When a neutral vacant N site (Va$_{\mathrm{N}}$) (next to 3 Ge) in Ge$_3$N$_8$Sn$_3$ (R3, rhombohedral) (28-site supercell) is calculated with WC (remark: doubtful), the net spin magnetization integrated over the cell is 0.109 Bohr magnetons and the largest local magnetic moment (spin contribution) is 0.020 Bohr magnetons. We ran LDA on a Te dopant on an As site (Te$_{\mathrm{As}}$) (next to 4 In) in As$_2$GaIn$_2$Sb (P3m1, trigonal) (1 out of 8) and found that its ΔE$_{sub}$ is 0.19 eV. When a Hg dopant on a Ga site (Hg$_{\mathrm{Ga}}$) in Al$_2$GaN$_3$ (Cmc2$_1$, orthorhombic) (1 out of 4) is calculated with LAK, the largest local magnetic moment (spin contribution) is 0.246 Bohr magnetons. When the (10$\bar{1}$0) face of WN (tungsten mononitride) (P6$_3$mc, hexagonal) (thickness t = 7.6 Å) is calculated with SevenNet-l3i5 (machine-learned potential), the surface energy per unit area is 1.24 J/m². When the (0 1 0) face of Ta$_2$O$_5$ (tantalum(V) oxide) (Pmmn, orthorhombic) (thickness t = 6.5 Å) is calculated with HSE06@PBE, the calculated smallest valence-to-conduction band gap at the same k-point is 4.803 eV. Measurements on bulk Ta2O5 (Amm2) find a band gap of 4.0 eV (powder, diffuse reflectance). When the (010) surface of SnSiO4 (Cmmm) (12.9 Å film) is calculated with HSE06@PBE, the CBM depth below vacuum is 5.35 eV. When a sheet of ZrSnS2TeSe is calculated with r2SCAN (remark: doubtful), the vacuum work function is 5.32 eV. We ran PET-OMat-S (machine-learned potential) on Ti3NbN4 (R-3m) and found that its frequency of the lowest Γ-point optical mode (negative values denote imaginary frequencies) is 122.9 cm^-1. We ran LDA on a neutral vacant Al site (Va$_{\mathrm{Al}}$) in a sheet of AlN (aluminium nitride) (32-site supercell) and found that its vacuum work function is 5.30 eV. We ran HSE06 on the (1 1 0) face of NaCl-type sodium hydride (thickness t = 6.8 Å) and found that its calculated smallest valence-to-conduction band gap at the same k-point is 4.357 eV. When a sheet of TiOCl (Pmmn) (2 layers) is calculated with r²SCAN+D3(BJ), the cleaving energy is 0.30 J/m². We ran PBEsol on the (11$\bar{2}$0) face of AlCu$_2$InO$_4$ (R$\bar{3}$m, rhombohedral) (thickness t = 6.1 Å) and found that its CBM depth below vacuum is 4.27 eV.